r2SCAN meta-GGA predicts that Zr5Pb3B (P63/mcm) has a density of 9.44 g/cm³, an energy above competing phases of -51 meV/atom, a cohesive energy of 5.33 eV/atom and a states at Fermi level of 0.46 per eV per atom. r2SCAN meta-GGA gives 3R β-CuSCN an electronic permittivity by r2SCAN of 4.60. r2SCAN meta-GGA predicts that the Heusler Co2TiSn(111) surface has a surface energy of 2.56 J/m2. r2SCAN+rVV10 predicts that half-Heusler TiNiSb has a density of 7.42 g/cm³, an energy above competing phases of 47 meV/atom, a cohesive energy of 4.77 eV/atom and a states at Fermi level of 0.74 per eV per atom. r2SCAN+rVV10 gives S2I2O11 (P21/c) a formation energy of -0.81 eV/atom. r2SCAN meta-GGA predicts that the SrCa3Pt(010) surface (Cmmm) has a surface energy of 0.39 J/m2. r2SCAN meta-GGA gives ErTiSb (I4/mmm) a mean energy of a set of vacancies of 2.00 eV. r2SCAN+rVV10 gives Sc2Rh6B (Fm-3m) a bulk modulus of 221 GPa. Experiment gives LiNd(SO4)2 (β) a density of 3.41 g/cm³ (powder, 298 K, X-ray density, X-ray diffraction). r2SCAN meta-GGA gives LiNd(SO4)2 (P-1) a density of 3.81 g/cm³ and an energy above competing phases of 14 meV/atom. r2SCAN, averaged at 300 K, over all directions predicts that Mg2ZnO3 (I4/mmm) has a mean hole mass of 0.88 mₑ. r2SCAN+U predicts that Ti8O13 (R-3) has an energy of a vacancy of O in a face of 4.71 eV. r2SCAN+rVV10, averaged at 300 K gives CdBe2S3 (Fdd2) a mean hole mass of 0.95 mₑ. In the lab, Sr2TiO4 (I4/mmm) shows a volume of 13.58 Å³/atom (diffraction). r2SCAN+U predicts that Ruddlesden-Popper Sr2TiO4 (I4/mmm) has a volume of 13.6 Å³/atom. r2SCAN meta-GGA predicts that CuHgInTe3 (C2221) has a volume of 32.0 Å³/atom. r2SCAN meta-GGA gives the MnRh4Ge2(11-20) surface (R-3m) a surface energy of 1.73 J/m2. r2SCAN meta-GGA gives the colquiriite LiCaAlF6(10-11) surface a surface energy of 0.73 J/m2.